Calculated properties

Al$_{7}$P$_{2}$As$_{3}$Bi$_{2}$ (R3m, no. 160); PBEsol; volume 24.4 Å³/atom
SnGeO$_{3}$ (Cmcm, no. 63); r²SCAN; volume 13.0 Å³/atom
Mg$_{3}$Au$_{4}$Mn (I4/mmm, no. 139), +0.75% biaxial strain parallel to (001); r²SCAN; volume 17.2 Å³/atom
W$_{4}$Mo$_{5}$ (P$\bar{3}$m1, no. 164); PET-OMat-S (machine-learned potential); volume 16.0 Å³/atom
Sn$_{4}$AuPt$_{2}$ (R$\bar{3}$m, no. 166); PBEsol; volume 21.7 Å³/atom
Co$_{3}$V (P6$_{3}$/mmc, no. 194), +3% biaxial strain parallel to (0001); MEAM (force field); volume 11.6 Å³/atom; vs experiment: unstrained Co3V (P6/mmm): volume 11.21 Å³/atom (diffraction)
MoP$_{2}$ (Cmc2$_{1}$, no. 36), +0.75% uniaxial strain parallel to [100]; HSE06; volume 14.5 Å³/atom
Sn$_{2}$InCuO$_{6}$ (R3, no. 146), -4.5% uniaxial strain parallel to [0001]; PET-OMat-S (machine-learned potential); volume 12.6 Å³/atom
ZnPt$_{5}$ (P4/mmm, no. 123); r²SCAN; volume 14.9 Å³/atom
CaCuZnGe2 (I-4m2); BEEF-vdW; volume 19.0 Å³/atom
HgPbTe$_{2}$ (C2/m, no. 12), chemically ordered, C2/m; PBEsol; volume 30.1 Å³/atom
CoSc$_{5}$ (C2/m, no. 12), -1% biaxial strain parallel to (001); PBEsol; volume 20.4 Å³/atom
SrSiF (R$\bar{3}$m, no. 166); HSEsol; volume 19.6 Å³/atom
Nb$_{4}$Ta$_{3}$C$_{2}$N$_{5}$ (R3m, no. 160), at p = 8 GPa; r²SCAN; volume 10.7 Å³/atom
In$_{3}$Rh$_{4}$Sc (Pmmm, no. 47), -1.5% uniaxial strain parallel to [010]; r²SCAN; volume 16.4 Å³/atom
Cd$_{2}$GeSe$_{4}$ (C2, no. 5); PET-OMAD-S (machine-learned potential); volume 25.9 Å³/atom